Calculated properties

r2SCAN+rVV10 predicts that Lu2CoZrO6 [Fm-3m, no. 225] has a magnetization M of 0.30 μB per atom.

MACE-MPA-0 (machine-learned potential) gives RbNbO3 [Pm-3m] a shear modulus (VRH average) of 106.3 GPa, an isotropic Young's modulus in the Voigt–Reuss–Hill (VRH) scheme of 261.5 GPa, a C11 of 325.4 GPa, a C12 of 79.53 GPa, a C44 of 96.49 GPa and a Voigt-Reuss-Hill Poisson ratio ν_VRH of 0.230.

PBEsol predicts that K2AuCl3 [P-3m1] has a V/N of 26.1 Å³/atom.

PBE+D3 gives ordered GaAs0.2Sb0.8 [P4/mmm, no. 123] (remark: doubtful: it includes the strain energy of another functional's geometry) an E_form of 0.13 eV/atom.

r2SCAN gives Pb3STe2 [I4/mmm, no. 139] a volumetric mass density of 7.788 g/cc, an average nearest-neighbor distance of 3.077 angstrom, a lattice constant a of 4.514 angstrom, a unit cell dimension c of 19.02 angstrom and an average Pb-site bond length (6 nearest neighbors) of 3.189 angstrom.

LDA predicts that paraelectric antimony sulfoiodide (+2.4% [010] uniaxial strain, lateral dimensions fixed) has an electron effective mass m* of 0.30 mₑ.

PBE gives ordered Hf0.5Zr0.5O2 [P2_1/c, no. 14] a V/N of 12.9 Å³/atom.

vdW-DF-cx predicts that RhCo7 [Fmmm, no. 69] has an E_form of 0.05 eV/atom.

HSE06@PBE gives a two-dimensional structure of Bi5SbSeTe8 (biaxial strain ε_∥ = +2%) a calculated minimum direct band gap of 1.240 eV.

Stillinger-Weber (force field) gives ordered CdSe0.25S0.25Te0.5 [Pm, no. 6] ((001) in-plane biaxial strain of +2.4%) a V/N of 30.8 Å³/atom.

PET-OMat-S (machine-learned potential) predicts that PtAuNi2Si2 [P3m1, no. 156] (remark: without LO-TO splitting) has a maximum zone-center phonon frequency (no LO-TO splitting) of 373 cm⁻¹.

rigid-ion Morse (force field) gives Ba4Ti3O10 [Cmce, no. 64] (-2.4% [010] uniaxial strain) (remark: doubtful) a ΔE vs. the undeformed cell of 5.506 meV/atom and a σ (uniaxial, tension positive) of -5.440 GPa.

PBE+D3(BJ) gives HfSSe [C2/m, no. 12] ([010], [100] shear strain component = +3.6%) (remark: without LO-TO splitting) a maximum zone-center phonon frequency (no LO-TO splitting) of 309 cm⁻¹.

PBEsol gives ZrNiSi2 [P4/mmm, no. 123] a V/N of 14.1 Å³/atom.

PBEsol gives ordered Ge1.5Si1.5N4 [C2, no. 5] (-1.5% [001] uniaxial strain) a ΔE vs. the undeformed cell of 1.459 meV/atom and a σ (uniaxial, tension positive) of -2.778 GPa.

In the lab, Co (Fm-3m) shows a Debye temperature of 410 K (cubic). PBEsol predicts that β-cobalt has a Θ_D (elastic) of 533.0 K.

optB88-vdW predicts that PdPt2NiSi4 [Pm, no. 6] has a density of states within about 0.2 eV of the Fermi energy of 0.282 states/eV per atom.

WC predicts that SrTe2 [I4/mcm] has a bulk modulus B of 38 GPa.

PBE predicts that Ta2Nb2WSi5 [R-3m, no. 166] has a V/N of 16.8 Å³/atom.

PBE gives nickel fluoride (NiF2) [P4_2/mnm, no. 136] (cell parameters taken from VF2) a magnetization M of 0.67 μB per atom.

PBE gives β-GaAlO3 [C2/m, no. 12] (-1.5% [010] uniaxial strain) a V/N of 10.4 Å³/atom.

As measured, unstrained KTaO3 (Pm-3m) has a volume of 12.69 Å³/atom (298 K, diffraction). PBE gives potassium tantalate (KTaO3) [Pm-3m, no. 221] ((001) in-plane biaxial strain of +0.8%) a V/N of 13.0 Å³/atom.

MACE-MPA-0 (machine-learned potential) predicts that CdFe4P4S [I4/mmm, no. 139] has a C44 of 15.80 GPa.

LDA predicts that CeCu3GaAl [P2/m, no. 10] (remark: doubtful) has a density of states within about 0.2 eV of the Fermi energy of 1.001 states/eV per atom.

HSEsol gives a sheet of As4Se4BrClI2 (+2.25% uniaxial strain along a shortest lattice vector, other dimensions held) (remark: doubtful: the k-points may have missed a band edge, or a crossing of bands) an E_vac − E_CBM of 4.12 eV.

PET-OMat-S (machine-learned potential) gives TeMoO6 [Pmm2, no. 25] (remark: without LO-TO splitting) a maximum zone-center phonon frequency (no LO-TO splitting) of 848 cm⁻¹.

PBEsol predicts that SiC [R3m] has a density of states within about 0.2 eV of the Fermi energy of 0.174 states/eV per atom.

PBE+U predicts that CuGeVO4 [Cmcm, no. 63] has a magnetization M of 0.00 μB per atom.

HSE06@PBE predicts that In3GaTe4 [Pm] has a calculated minimum direct band gap of 0.780 eV.

PET-OMat-S (machine-learned potential) gives CrMn2GaN [P4/mmm, no. 123] ((001) in-plane biaxial strain of -1%) a ΔE vs. the undeformed cell of 2.174 meV/atom and a mean in-plane stress (negative in compression) of -3.353 GPa.

r2SCAN gives SnSiO4 [C2] an electron effective mass m* of 0.63 mₑ.

GFN1-xTB (tight binding) predicts that ordered Si0.5Ge0.5 [Pmma, no. 51] (+2.4% biaxial strain in (100), no Poisson relaxation) has a ΔE vs. the undeformed cell of 13.97 meV/atom and a mean in-plane stress (negative in compression) of 3.747 GPa.